| Formula | Symmetry | Case | Functional | Mean atomic volume [Å³/atom] | experiment |
|---|---|---|---|---|---|
| PdPt2NiSi4 | Pm, #6 | - | LDA | 13.9 | - |
| WTiRu2O8 | P2/m, #10 | +1.5% uniaxial strain along [001] | PET-MAD-S 1.6 (machine-learned potential) | 10.8 | - |
| MgHgSe2 | R3m, #160 | -1.6% biaxial strain in the (0001) plane | PBE | 28.3 | - |
| K4CdP2 | R-3m, #166 | +3% uniaxial strain along [0001] | MACE-MPA-0 (machine-learned potential) | 36.6 | - |
| Zn3Ga2O6 | R3m, #160 | +2% biaxial strain in the (0001) plane | PBE | 11.9 | - |
| TaWS4 | P-6m2, #187 | -1% biaxial strain in the (0001) plane | rev-vdW-DF2 | 18.4 | - |
| WTiO4 | Pmn21, #31 | at 6 GPa | vdW-DF-cx | 10.6 | - |
| α-lithium iodate | - | -2% biaxial strain in the (0001) plane | PBE | 13.4 | unstrained LiIO3 (P63): volume 13.44 Å³/atom (diffraction) |
| TaW2 | I4/mmm | - | PBE | 16.7 | - |
| Ag3Cu3SnP | Pmm2 | - | PBEsol | 15.2 | - |
| In2GaSb3N6 | Cm, #8 | - | PET-MAD-S 1.6 (machine-learned potential) | 18.0 | - |
| Sr5Bi3 | P63/mcm | - | PBEsol | 37.3 | - |